Computed values

crystal, symmetry, method, remark, result, observed
rubidium potassium fluoride (Rb2KF3), C2/c, GGA-PBEsol, -, density 3.526 g/cc; average nearest-neighbor distance 2.716 Å; lattice parameter a 6.759 Å; unit-cell parameter b 11.70 Å; unit-cell edge length c 6.742 Å; conventional-cell β 109.4 °, -
PbMg2S3O12, P63/m, r²SCAN, -, density 3.916 g/cc; average nearest-neighbor distance 1.590 Å; lattice parameter a 8.368 Å; unit-cell edge length c 7.608 Å; average bond length from Pb to its 6 closest atoms 2.526 Å, -
InGa3Se2S2, P3m1, PBE+D3(BJ), doubtful, density 4.678 g/cc, -
Zn3CdSe2S2, Pm, GGA-PBEsol, -, density 4.975 g/cc; average nearest-neighbor distance 2.372 Å; lattice parameter a 6.522 Å; unit-cell parameter b 3.958 Å; unit-cell edge length c 6.860 Å; conventional-cell β 90.22 °, -
ordered Ge0.25Sn0.125Si0.625, R3m, GGA-PBEsol, -, density 3.768 g/cc; average nearest-neighbor distance 2.404 Å; lattice parameter a 3.975 Å; unit-cell edge length c 39.09 Å; average bond length from Si to its 4 closest atoms 2.429 Å; average bond length from Sn to its 4 closest atoms 2.528 Å, -
L10 FeNi, -, GGA-PBEsol, -, density 8.840 g/cc; average nearest-neighbor distance 2.467 Å; average bond length from Ni to its 12 closest atoms 2.478 Å; average bond length from Fe to its 12 closest atoms 2.478 Å, "FeNi (tetrataenite, P4/mmm): density = 8.28 g/cm³"
PbGeSe2, I41/amd, rev-vdW-DF2, -, density 6.988 g/cc; average nearest-neighbor distance 2.843 Å; lattice parameter a 5.944 Å; unit-cell edge length c 11.78 Å; average bond length from Pb to its 6 closest atoms 3.013 Å; average bond length from Ge to its 6 closest atoms 2.917 Å, -
AlIn3, Pm-3m, GGA-PBEsol, -, density 6.609 g/cc; average nearest-neighbor distance 3.207 Å; lattice parameter a 4.536 Å; average bond length from Al to its 12 closest atoms 3.207 Å; average bond length from In to its 12 closest atoms 3.207 Å, -
ordered Ga0.5In0.5As0.25Sb0.75, Cm, GGA-PBEsol, -, density 5.619 g/cc; average nearest-neighbor distance 2.598 Å; lattice parameter a 14.55 Å; unit-cell parameter b 4.387 Å; unit-cell edge length c 7.605 Å; conventional-cell β 99.86 °, -
LiCa2Ag3, P-3m1, GGA-PBE, -, density 4.836 g/cc; average nearest-neighbor distance 3.071 Å; lattice parameter a 5.106 Å; unit-cell edge length c 6.244 Å; average bond length from Li to its 8 closest atoms 3.138 Å; average bond length from Ca to its 8 closest atoms 3.122 Å, -
Zn6SeS2Te3, P31m, GGA-PBE, -, density 5.024 g/cc; average nearest-neighbor distance 2.461 Å; lattice parameter a 7.177 Å; unit-cell edge length c 6.804 Å; average bond length from Se to its 4 closest atoms 2.549 Å; average bond length from S to its 4 closest atoms 2.428 Å, -
ordered Mg0.5Zn0.5HfO3, R3, GGA-PBE, -, density 7.691 g/cc; average nearest-neighbor distance 2.035 Å; lattice parameter a 5.310 Å; unit-cell edge length c 14.39 Å; average bond length from Zn to its 3 closest atoms 2.025 Å; average bond length from Mg to its 3 closest atoms 2.048 Å, -
HfZr3CN3, Amm2, GGA-PBE, -, density 8.572 g/cc; average nearest-neighbor distance 2.286 Å; lattice parameter a 3.259 Å; unit-cell parameter b 9.222 Å; unit-cell edge length c 6.525 Å; average bond length from Hf to its 6 closest atoms 2.284 Å, -
Ta3Nb4W intermetallic, Pmmm, r²SCAN, -, density 12.86 g/cc; average nearest-neighbor distance 2.823 Å; lattice parameter a 3.278 Å; unit-cell parameter b 4.655 Å; unit-cell edge length c 9.292 Å; average bond length from W to its 8 closest atoms 2.823 Å, -
TeSe5, P1, LDA, -, density 5.998 g/cc; average nearest-neighbor distance 2.490 Å; lattice parameter a 3.997 Å; unit-cell parameter b 6.573 Å; unit-cell edge length c 6.601 Å; average bond length from Te to its 2 closest atoms 2.627 Å, -
Sr6MgCdIr2O12, R32, LDA, -, density 7.096 g/cc; average nearest-neighbor distance 2.141 Å; lattice parameter a 9.438 Å; unit-cell edge length c 11.28 Å; average bond length from Cd to its 6 closest atoms 2.291 Å; average bond length from Mg to its 6 closest atoms 2.153 Å, -
ordered Sr0.75Ca0.25, P63/mmc, GGA-PBEsol, -, density 2.554 g/cc; average nearest-neighbor distance 4.069 Å; lattice parameter a 8.200 Å; unit-cell edge length c 6.765 Å; average bond length from Sr to its 12 closest atoms 4.116 Å; average bond length from Ca to its 12 closest atoms 4.107 Å, -
MgAl7 intermetallic, P-6m2, GGA-PBE, -, density 2.562 g/cc; average nearest-neighbor distance 2.853 Å; lattice parameter a 5.758 Å; unit-cell edge length c 4.812 Å; average bond length from Mg to its 12 closest atoms 2.911 Å; average bond length from Al to its 12 closest atoms 2.900 Å, -
nickel platinum silicide (Ni5PtSi3), Amm2, GGA-PBEsol, -, density 9.157 g/cc; average nearest-neighbor distance 2.290 Å; lattice parameter a 3.016 Å; unit-cell parameter b 10.82 Å; unit-cell edge length c 6.366 Å; average bond length from Pt to its 4 closest atoms 2.375 Å, -
SbSeI, Pnma, GGA-PBEsol, -, density 5.442 g/cc; average nearest-neighbor distance 2.817 Å; lattice parameter a 10.29 Å; unit-cell parameter b 4.107 Å; unit-cell edge length c 9.464 Å; average bond length from Se to its 3 closest atoms 2.747 Å, "density = 5.88 g/cm³ (298 K, X-ray), a = 8.698, b = 4.127, c = 10.412 Å (diffraction, on the paper's own axes)"
ordered Ba0.5Ca0.5AlGa3, C222, GGA-PBE, -, density 4.886 g/cc; average nearest-neighbor distance 2.778 Å; lattice parameter a 6.314 Å; unit-cell parameter b 11.04 Å; unit-cell edge length c 6.336 Å; average bond length from Al to its 4 closest atoms 2.678 Å, -
SrCaTiSnO6, Pmmm, r²SCAN, -, density 5.187 g/cc; average nearest-neighbor distance 2.124 Å; lattice parameter a 3.977 Å; unit-cell parameter b 5.598 Å; unit-cell edge length c 5.611 Å; average bond length from Sr to its 12 closest atoms 2.814 Å, -
Ba2MgInSiGe, Cm, GGA-PBEsol, -, density 4.758 g/cc; average nearest-neighbor distance 2.944 Å; lattice parameter a 9.160 Å; unit-cell parameter b 9.885 Å; unit-cell edge length c 9.159 Å; conventional-cell β 120.0 °, -
Ti8CN3, C222, GGA-PBEsol, -, density 4.836 g/cc; average nearest-neighbor distance 2.043 Å; lattice parameter a 5.840 Å; unit-cell parameter b 8.795 Å; unit-cell edge length c 5.843 Å; average bond length from N to its 6 closest atoms 2.058 Å, -
SnPbSi3Ge5, Cm, r²SCAN, -, density 5.269 g/cc; average nearest-neighbor distance 2.455 Å; lattice parameter a 21.27 Å; unit-cell parameter b 4.087 Å; unit-cell edge length c 5.830 Å; conventional-cell β 105.9 °, -
ordered BiSbS0.5Te2Se0.5, Cm, PBE+D3(BJ), -, density 7.078 g/cc; average nearest-neighbor distance 2.950 Å; lattice parameter a 19.62 Å; unit-cell parameter b 4.229 Å; unit-cell edge length c 7.315 Å; conventional-cell β 97.40 °, -
Cs2PbGeI4Br2, I4/mmm, GGA-PBEsol, -, density 4.858 g/cc; average nearest-neighbor distance 3.109 Å; lattice parameter a 8.562 Å; unit-cell edge length c 11.31 Å; average bond length from I to its 2 closest atoms 3.027 Å; average bond length from Br to its 2 closest atoms 2.828 Å, -
Ga3Al3AsP5, Cm, r²SCAN, -, density 3.459 g/cc; average nearest-neighbor distance 2.372 Å; lattice parameter a 6.737 Å; unit-cell parameter b 11.66 Å; unit-cell edge length c 6.737 Å; conventional-cell β 109.5 °, -
Mg2TiGeO6, R3, r²SCAN, -, density 4.418 g/cc; average nearest-neighbor distance 1.903 Å; lattice parameter a 5.009 Å; unit-cell edge length c 13.75 Å; average bond length from Ti to its 6 closest atoms 1.978 Å; average bond length from Ge to its 6 closest atoms 1.917 Å, -
Ni4AgCuSnSb, I-4m2, GGA-PBEsol, -, density 9.926 g/cc; average nearest-neighbor distance 2.558 Å; lattice parameter a 5.963 Å; unit-cell edge length c 12.17 Å; average bond length from Sn to its 8 closest atoms 2.647 Å; average bond length from Sb to its 8 closest atoms 2.557 Å, -
Zr2NiPdSn2 intermetallic, P-4m2, GGA-PBE, -, density 7.861 g/cc; average nearest-neighbor distance 2.693 Å; average bond length from Ni to its 8 closest atoms 2.685 Å; average bond length from Pd to its 8 closest atoms 2.750 Å, -
ordered Cd0.8Hg0.2Te0.2Se0.8, Cm, r²SCAN, -, density 6.006 g/cc; average nearest-neighbor distance 2.674 Å; lattice parameter a 22.90 Å; unit-cell parameter b 4.415 Å; unit-cell edge length c 6.216 Å; conventional-cell β 105.7 °, -